Q: What does HSE06 give for NaLuPo2 (space group R-3m)?
A: The calculated band-gap energy is 1.69 eV.

Task: estimate the HSE06 result for rock-salt beryllium oxide.
Answer: calculated band-gap energy 10.30 eV
Experimentally, BeO (wurtzite, P63mc) has a band gap of 10.6 eV.

Task: estimate the LDA result for cubic LiTaOsSi (space group F-43m, no. 216).
Answer: calculated band-gap energy 0.33 eV

Task: estimate the LDA result for hexagonal LiPbN (space group P63mc, no. 186).
Answer: calculated band-gap energy 0.99 eV

Task: estimate the MS-B86bl result for 2H-NbS2 (space group P63/mmc) (+3% uniaxial strain along [11-20]).
Answer: calculated band-gap energy 0.00 eV
Experiment gives unstrained NbS2 (P63/mmc) a band gap of 0 eV (a metal, no gap).

Q: What does HSE06 give for monoclinic Cd2Si2PSbAs2 (space group C2, no. 5)?
A: The calculated band-gap energy is 1.28 eV.

Task: estimate the r2SCAN result for hexagonal Zr2AgAuZn2 (space group P-6m2, no. 187) (at a pressure of 7.5 GPa).
Answer: calculated band-gap energy 0.00 eV

Q: What does optB88-vdW give for triclinic Hf2NbV5S12 (space group P1, no. 1) (ε_biax = +3.6% in the (001) plane)?
A: The calculated band-gap energy is 0.49 eV.

Q: What does HSE06 give for monoclinic Zn4S2SeTe (space group Pm, no. 6) (-1.6% [100] uniaxial strain)?
A: The calculated band-gap energy is 2.04 eV.

Task: estimate the HSE06 result for orthorhombic GeSi2 (space group Imma, no. 74).
Answer: calculated band-gap energy 1.05 eV

Task: estimate the LDA result for orthorhombic germanium dioxide (GeO2) (space group Ima2, no. 46) (-2% [100] uniaxial strain).
Answer: calculated band-gap energy 3.63 eV
As measured, unstrained GeO2 (rutile, P42/mnm) has a band gap of 4.68 eV.

Q: What does HSE06 give for tetragonal Ba3Ti2S7 (space group I4/mmm, no. 139) (remark: doubtful)?
A: The calculated band-gap energy is 0.62 eV.

Q: What does RS-DDH give for trigonal potassium sulfite (K2SO3) (space group P-3m1, no. 164)?
A: The calculated band-gap energy is 8.48 eV.

Task: estimate the r2SCAN result for rhombohedral MgZn3S2Te2 (space group R3m, no. 160).
Answer: calculated band-gap energy 0.96 eV

Task: estimate the HSE06+D3 result for TiAs2S6 (space group R3).
Answer: calculated band-gap energy 2.23 eV

Task: estimate the PBEsol result for monoclinic MgLa2HfO6 (space group C2/m, no. 12).
Answer: calculated band-gap energy 4.27 eV

Task: estimate the HSE06 result for tetragonal Cd2STe (space group P-4m2, no. 115) (under uniaxial strain of +3.6% in the [100] direction, other dimensions fixed).
Answer: calculated band-gap energy 1.21 eV

Task: estimate the vdW-DF result for L12 Mg3In (space group Pm-3m).
Answer: calculated band-gap energy 0.00 eV
In the lab, it shows a band gap of 0 eV (AuCu3 type, a metal, no gap).

Q: What does r2SCAN give for monoclinic SrTiP2O8 (space group C2/m, no. 12) (fixed SrHfP2O8 cell)?
A: The calculated band-gap energy is 2.86 eV.
Experimentally, unstrained SrTiP2O8 (phase not stated) has an optical gap of 3.6 eV (UV absorption edge, UV-Vis absorption).

Q: What does PBEsol give for MgCd3Te4 (space group P3m1) (on the lattice of MgZn3Te4)?
A: The calculated band-gap energy is 1.40 eV.

Task: estimate the BEEF-vdW result for orthorhombic Mo5Pt3 (space group Cmmm, no. 65).
Answer: calculated band-gap energy 0.00 eV

Q: What does HSE06 give for 15R-zinc sulfide (under uniaxial strain of -4.5% in the [1-100] direction, other dimensions fixed)?
A: The calculated band-gap energy is 3.46 eV.
Experiment gives unstrained ZnS (zinc blende, F-43m) a band gap of 3.68 eV (direct, bulk).

Task: estimate the HSE06 result for PtMn (space group P4/mmm) (-0.8% uniaxial strain along [001]).
Answer: calculated band-gap energy 0.00 eV
Measurements on unstrained PtMn (P4/mmm) find a band gap of 0 eV (metallic, no gap).

Q: What does PBEsol give for monoclinic Ca2HfZrSbP3 (space group Pm, no. 6) ((001) biaxial strain, ε_∥ = +1%, ε_⊥ = 0)?
A: The calculated band-gap energy is 0.00 eV.

Q: What does PBEsol give for monoclinic Na2CdSiSe2Te2 (space group C2, no. 5)?
A: The calculated band-gap energy is 0.95 eV.

Task: estimate the rMS-RPBEl result for monoclinic Sn2PtS4Se2 (space group C2/m, no. 12) (ε_biax = +0.5% in the (100) plane).
Answer: calculated band-gap energy 0.73 eV

Task: estimate the HSE06 result for Y2Rh2PbSi (space group Imma).
Answer: calculated band-gap energy 0.00 eV

Task: estimate the HSE06 result for tetragonal WPtCu (space group P4/nmm, no. 129) (ε_biax = -2% in the (110) plane).
Answer: calculated band-gap energy 0.00 eV

Task: estimate the HSE03 result for monoclinic Al3BN2P2 (space group Cm, no. 8) (fixed Al3BN2As2 cell).
Answer: calculated band-gap energy 1.03 eV

Q: What does PBEsol give for rhombohedral InGaAl2N4 (space group R-3m, no. 166) (-1% [0001] uniaxial strain)?
A: The calculated band-gap energy is 2.06 eV.

Q: What does HSE06 give for elpasolite K2NaInF6?
A: The calculated band-gap energy is 7.64 eV.

Task: estimate the PBEsol result for monoclinic Sn5GeSi4C2 (space group Cm, no. 8) ((001) biaxial strain, ε_∥ = +2%, ε_⊥ = 0).
Answer: calculated band-gap energy 0.00 eV